| crystal | space group | system | method | remark | volume per atom [Å³ per atom] | observed |
|---|---|---|---|---|---|---|
| Fr2PtH4 | I4/mmm | - | DFT-HSE06 | - | 25.9 | - |
| monoclinic MgLaCuAsP | Cm | - | DFT-PBEsol | - | 20.9 | - |
| hexagonal FeS | P6_3/mmc | - | DFT-r2SCAN | doubtful: a missing or small moment may come from starting with too little spin, or none | 12.2 | FeS (P-62c): volume = 15.10 Å³/atom (diffraction) |
| trigonal MgCd2Zn3Te6 | P3m1 | - | DFT-r2SCAN | - | 31.6 | - |
| CuBSSe | Cc | - | DFT-r2SCAN | - | 15.4 | - |
| monoclinic Hf2ZrScNb4 | Cm | - | DFT-r2SCAN | - | 20.4 | - |
| monoclinic Ag4Hg2Sn2SeS3Te4 | Cm | external pressure of 2 GPa | PET-OMAD-S (machine-learned potential) | - | 27.1 | - |
| Cu2ZnGeTe4 | Ama2 | +0.75% uniaxial strain along [010] | DFT-PBEsol | - | 26.7 | - |
| CaZnO2 | Pmmn | - | optB88-vdW | - | 11.9 | - |
| trigonal Al2B2P3As | P3m1 | - | r2SCAN+SOC | - | 16.5 | - |
| Ir2Co3Ag | P3m1 | - | PET-OMat-S (machine-learned potential) | - | 13.4 | - |
| orthorhombic Zn3Hg2S4Te | Imm2 | - | DFT-PBEsol | - | 23.2 | - |
| monoclinic PbAg2IrF8 | P2/m | - | DFT-r2SCAN | - | 14.7 | - |
| tetragonal MnCoGa | I4mm | - | DFT-r2SCAN | - | 12.8 | - |
| monoclinic La3Ru2Ge3 | C2/m | (010) in-plane biaxial strain of -1% | DFT-r2SCAN | - | 23.3 | - |
| Sc5Ag4Zn | P4/mmm | - | DFT-r2SCAN | - | 19.6 | - |